Simulation summary

La3BiSe3 in C2/m by HSE06 => volume 36.7 Å³ per atom
antifluorite Ca2Sn by PBEsol => volume 34.7 Å³ per atom
TeO2 in P2_12_12_1 by PBEsol => volume 14.9 Å³ per atom [measured: volume = 15.23 Å³/atom (diffraction)]
hcp Co in P6_3/mmc, uniaxial [1-100] strain of +1% by PET-OMat-S (machine-learned potential) => volume 10.8 Å³ per atom [measured: unstrained Co (P63/mmc): volume = 11.08 Å³/atom (diffraction)]
PtZn2Si in P6_3/mmc by r2SCAN => volume 15.0 Å³ per atom
Mg2AsP7 in P1 by PBEsol0+SOC => volume 19.6 Å³ per atom
LiO in P4_2/mnm by PBEsol => volume 9.7 Å³ per atom [measured: LiO (P63/mmc): volume = 8.47 Å³/atom (diffraction)]
SrCaPt3Zn in R3m, uniaxial [1-100] strain of +0.75% by HSE06 => volume 19.3 Å³ per atom
Ta2V3Fe in R-3m by LDA => volume 13.7 Å³ per atom
B2 CaTe by HSE06 => volume 30.0 Å³ per atom [measured: CaTe (Fm-3m): volume = 31.93 Å³/atom (diffraction)]
Sc2SiGeS6 in R3 by rVV10 => volume 21.9 Å³ per atom
BaCrNiAs2 in I-4m2, under 8 GPa by optPBE-vdW => volume 19.2 Å³ per atom
CaPdAlGe in R3m by PET-MAD-S 1.6 (machine-learned potential) => volume 20.8 Å³ per atom
InAlGa2P3As in Pm by GFN1-xTB (tight binding) => volume 23.0 Å³ per atom
Li2S in Pnma, -1.5% biaxial strain in the (100) plane by PBEsol => volume 13.7 Å³ per atom [measured: unstrained Li2S (Fm-3m): volume = 15.62 Å³/atom (diffraction)]
La6As3P in Cm, uniaxial [100] strain of +1.5% by SevenNet-0 (machine-learned potential) => volume 32.7 Å³ per atom
Mg2RuInGa2 in C2/m by r²SCAN+rVV10 => volume 17.8 Å³ per atom
RbZnSb in P6_3/mmc by SevenNet-0+D3(BJ) (machine-learned potential) => volume 32.4 Å³ per atom
BaMn2Sb2 in I4/mmm, uniaxial [100] strain of +3% by PBEsol (remark: not the ground state) => volume 24.9 Å³ per atom
Cr4Ru in I4/m, -2% equibiaxial strain in (001) by PET-OMAD-S (machine-learned potential) => volume 11.4 Å³ per atom
FrK3Cl4 in Cmmm by rev-vdW-DF2 => volume 34.2 Å³ per atom
ZnSnSbP in Cc by N12 => volume 26.2 Å³ per atom
AuAg4Sn in Pm by optB88-vdW => volume 19.1 Å³ per atom
SrSnS3 in R-3c by r²SCANh+SOC => volume 24.0 Å³ per atom